* Ta3CrVC5 [R3m]: DFT-PBE formation energy -0.43 eV/atom
* InGa3As3Sb [Cm], uniaxially strained by +3% along [001]: DFT-r2SCAN strain energy 6.612 meV/atom, applied uniaxial stress (σ > 0 for tension) 2.813 GPa
* Si2N2O (disilicon dinitride oxide) [Cmc2_1], pressure: 10 GPa: DFT-HSE06 theoretical Eg 7.14 eV
* omeiite (OsAs2), under biaxial strain of +0.5% in the (010) plane: HSE06@PBE theoretical Eg^dir 1.531 eV
* PdO2 (palladium(IV) oxide) [I4_1/amd]: DFT-PBEsol theoretical Eg 0.00 eV
* rock-salt thallous chloride [Fm-3m]: DFT-PBEsol calculated density 6.318 g cm⁻³, mean nearest-neighbour distance 3.159 Å, unit cell dimension a 6.318 Å, mean Cl-site bond distance (CN = 6) 3.159 Å; vs lab value: density = 6.37 g/cm³ (NaCl structure); TlCl (Fm-3m): a = 6.3 Å (film)
* MnTiO3 (manganese(II) titanate) [Imma]: DFT-r2SCAN (remark: not the ground state) net spin moment 1.00 μB per atom
* Mg2GaVP4 [I-4], under biaxial strain of -1% in the (100) plane: DFT-r2SCAN softest optical mode frequency at q = 0 (negative if unstable) 95.14 cm^-1
* CdZn4S5 [R3m]: PET-MAD-S 1.6 (machine-learned potential) Voigt–Reuss–Hill shear modulus 28.09 GPa, isotropic Young's modulus in the Voigt–Reuss–Hill (VRH) scheme 74.44 GPa, elastic stiffness constant C11 109.3 GPa, elastic stiffness constant C12 53.37 GPa, elastic stiffness constant C13 44.18 GPa, elastic stiffness constant C33 136.5 GPa
* mackinawite (ferrous sulfide), in the FeSe lattice: DFT-HSE06 (remark: doubtful) theoretical Eg 0.00 eV; vs lab value: unstrained FeS (hexagonal troilite, P-62c): band gap = 0.04 eV
* Sr2TiSnO6 [I4/m], +1% uniaxial strain along [001]: rigid-ion Morse (force field) mean atomic volume 12.8 Å^3/atom
* cubic aluminium phosphide: DFT-PBE hole eff. mass (directional harmonic avg.) 0.350 m_e
* Eu2SeTe [P4/mmm]: DFT-PBE theoretical Eg 0.00 eV
* CuRhP [P-62m]: SevenNet-l3i5 (machine-learned potential) formation energy -0.29 eV/atom
* HfZr [P-6m2], -1.5% biaxial strain in the (0001) plane: WC theoretical Eg 0.00 eV
* Ga4AlP5 [I-4]: DFT-PBEsol mean atomic volume 20.2 Å^3/atom
* KBiF4 [Cmmm]: HSEsol theoretical Eg 4.47 eV
* SnSSe [P3m1], under biaxial strain of -1.2% in the (0001) plane: PBE0@PBE theoretical Eg 1.67 eV; vs lab value: SnSSe (alloy, P-3m1): band gap = 1.59 eV (nanostructure, diffuse reflectance)
* CuInTe2 [P4/mmm]: DFT (LDA) formation energy -0.02 eV/atom; vs lab value: CuInTe2 (I-42d): formation enthalpy = -107.1 kJ/mol
* Ba2YTaO6 [Fm-3m], +2% uniaxial strain along [110]: DFT-PBEsol theoretical Eg^dir 3.242 eV; vs lab value: unstrained Ba2YTaO6 (Fm-3m): band gap = 4.6 eV (powder, diffuse reflectance)
* LaH2F [P6/mmm], -0.8% uniaxial strain along [11-20]: HSE06@PBE theoretical Eg^dir 3.272 eV
* CoNiGe2 [Pmc21], -2% biaxial strain in the (100) plane: DFT-r2SCAN strain energy 7.437 meV/atom, direction-averaged in-plane stress σip (positive for tension) -4.822 GPa
* RuNiGe2 [P21], +0.5% biaxial strain in the (010) plane: DFT-PBE mean atomic volume 13.9 Å^3/atom
* hexagonal close-packed metallic rhodium: DFT-PBE (remark: doubtful) mean carrier speed at the Fermi energy 3.665 10⁵ m/s
* Pb2CdI6 [P3m1]: DFT (LDA) electron band mass 0.57 m_e
* NbWCAs [Pmma]: DFT-r2SCAN mean atomic volume 14.3 Å^3/atom
* GaSb [Pa-3]: PBE+D3(BJ) density of electronic states g(E) within roughly 0.4 eV on either side of the Fermi level 0.184 states/eV per atom, relative energy E_rel (reference: P4/mmm structure) -164.8 meV/atom
* PbBiScTe4 [I-4m2]: DFT-PBEsol theoretical Eg 0.00 eV
* Sr2TiIrS6 [I4/m]: MACE-MPA-0 (machine-learned potential) mean atomic volume 21.0 Å^3/atom
* HfSiO [P4/nmm]: PBE+D3(BJ) calculated density 9.645 g cm⁻³, mean nearest-neighbour distance 2.218 Å, unit cell dimension a 3.267 Å, cell parameter along the c axis 7.179 Å, mean O-site bond distance (CN = 4) 2.333 Å
* Hf6CN3 [Pm], under biaxial strain of -0.75% in the (100) plane: DFT-r2SCAN unit cell dimension a 5.594 Å, unit-cell parameter b 3.197 Å, cell parameter along the c axis 7.939 Å, calculated density 13.52 g cm⁻³, mean nearest-neighbour distance 2.254 Å, smallest first-neighbour distance of hafnium 2.249 Å
* NaAgCl2 [P-3m1], -2.25% biaxial (0001) strain at constant perpendicular cell length: DFT-PBE theoretical Eg 1.68 eV